DFT results

rVV10 run on HfZrS2Se2 (space group P3m1) finished: average volume per atom = 24 Å³ per atom
GFN1-xTB (tight binding) run on carbon (space group Cmcm) finished: average volume per atom = 6 Å³ per atom; vs measured: C (Fd-3m): volume 5.67 Å³/atom (323 K, diffraction)
SCAN+rVV10 run on Ca2ScPd4Ge3 (space group P-4m2) finished: average volume per atom = 19 Å³ per atom
PET-OMat-S+D3(BJ) (machine-learned potential) run on C14H4S12 (space group P-1), at 4 GPa finished: average volume per atom = 12 Å³ per atom; vs measured: C14H4S12 (P-1) at ambient pressure: volume 15.67 Å³/atom (292 K, diffraction)
MACE-MPA-0 (machine-learned potential) run on CsAlTe2 (space group Immm), under 8 GPa finished: average volume per atom = 31 Å³ per atom
rev-vdW-DF2 run on Al3B5N5As3 (space group P3m1) finished: average volume per atom = 11 Å³ per atom
PBEsol run on In3GaTe2S2 (space group F222) (remark: doubtful: the k-mesh, or the interpolation on it, may be too coarse) finished: average volume per atom = 27 Å³ per atom
LDA run on Nb5Sn (space group Cmmm) finished: average volume per atom = 18 Å³ per atom
LDA run on aluminum diboride (space group P6/mmm) finished: average volume per atom = 8 Å³ per atom
MACE-MPA-0 (machine-learned potential) run on NbMoW2Ru4Co8 (space group I4mm) finished: average volume per atom = 13 Å³ per atom
PBEsol run on Zr2BC (space group Cmcm) finished: average volume per atom = 13 Å³ per atom
HSE06 run on RbBiS2 (space group R3m) finished: average volume per atom = 29 Å³ per atom
PET-OMat-S (machine-learned potential) run on Mo3Al4 (space group I4/mmm) finished: average volume per atom = 15 Å³ per atom
r2SCAN run on Sr6AlGaO2 (space group P4/mmm), P4/mmm configuration, 67% heteroatomic pairs finished: average volume per atom = 27 Å³ per atom
MACE-MPA-0 (machine-learned potential) run on Nb2CoAl3 (space group R-3m) finished: average volume per atom = 15 Å³ per atom
r2SCAN run on ZrPt6Ag (space group P4/mmm), +2.4% biaxial strain parallel to (001) finished: average volume per atom = 16 Å³ per atom
PBEsol run on BaCa2Hg4 (space group Immm) finished: average volume per atom = 28 Å³ per atom
PBEsol run on Mg8SeTe7 (space group Fmm2) finished: average volume per atom = 32 Å³ per atom
r2SCAN run on Nb3O5 (space group P1) finished: average volume per atom = 12 Å³ per atom
PBEsol run on InAl7As7P (space group Cm), under 6 GPa finished: average volume per atom = 22 Å³ per atom
r²SCAN+D3(BJ) run on CO2 (space group Pbcn) (remark: doubtful: two programs disagree under rVV10) finished: average volume per atom = 14 Å³ per atom; vs measured: CO2 (Pa-3): volume 14.82 Å³/atom (150 K, diffraction)
LDA run on K2NiF4-type Ca2GeO4 (space group I4/mmm) finished: average volume per atom = 11 Å³ per atom; vs measured: Ca2GeO4 (Pnma): volume 14.46 Å³/atom (295 K, diffraction)
PBEsol run on SrPt2SbGe (space group P4/nmm) finished: average volume per atom = 21 Å³ per atom
rVV10 run on FeI4 (space group I-42m) finished: average volume per atom = 38 Å³ per atom